Compound & Symmetry & Case & Method & Remark & Result & expt. \\
\hline
AlRh$_{23}$Nb$_{8}$ & P4/mmm, tetragonal & - & r²SCAN & - & magnetization M 0.00 μ_B/atom & - \\
tetragonal SmNi2Sb2(103) slab & P4/nmm & spin polarization neglected & r²SCAN & - & surface energy γ 0.88 J m-2 & - \\
Al$_{2}$GeS & I-42d, tetragonal & (110) facet & r2SCAN+rVV10 & - & ionization potential 5.23 eV & - \\
sulvanite NbCu$_{3}$Se$_{4}$ & - & (110) facet & r²SCAN & - & surface energy γ 0.61 J m-2 & - \\
BiSbO$_{4}$ & Pnna, orthorhombic & - & r²SCAN & - & shear modulus 56.8 GPa; modulus of elasticity 148 GPa & - \\
MgCdZn2Te4 & I-42m & - & HSE & - & calculated smallest direct gap 2.16 eV; calculated band gap including spin-orbit coupling 1.86 eV & - \\
K2Pb2O3 & I213 & - & r²SCAN & - & average volume per atom 21.6 A^3/atom & volume = 21.31 Å³/atom (diffraction) \\
MoErSr$_{2}$O$_{6}$ & P2$_{1}$/c, monoclinic & - & r2SCAN+rVV10 & 4f moments left out; the magnetic order is undecided & magnetization M 0.10 μ_B/atom & - \\
Ba$_{3}$Se$_{2}$O$_{9}$ & P6$_{3}$/mmc, hexagonal & - & r²SCAN & - & E$_{form}$ -1.90 eV atom⁻¹ & - \\
orthorhombic Y$_{3}$Ge$_{5}$ & - & Al in dilute solid solution & r²SCAN & - & enthalpy of solution of Al 0.11 eV; dissolution energy of aluminum at saturation 0.31 eV; misfit volume of Al 2.0 Å^3 & - \\
Al$_{2}$MgSe$_{4}$ & R-3m, rhombohedral & - & HSE06+D3 & - & magnetization M 0.00 μ_B/atom & - \\
monoclinic Cu$_{2}$SiS$_{3}$ & Cc, monoclinic & Zn incorporated on the Si sublattice & r2SCAN, against HSE06's band edges & - & acceptor energy level E$_{A}$ measured from the top of the valence band 0.17 eV; ionisation energy of the defect's deepest level with respect to the closer band edge 0.58 eV & - \\